Computed values

- HT-TiPtGe: r2SCAN volume 16 Å³ per atom
- Ba3Sn2P4 (P21/c, #14): r2SCAN volume 31 Å³ per atom [lab value: volume = 30.63 Å³/atom (diffraction)]
- CuHg2Te3 (Imm2, #44): r²SCAN+rVV10 volume 31 Å³ per atom
- Sc4GeTe3 (Cmmm, #65): r2SCAN volume 24 Å³ per atom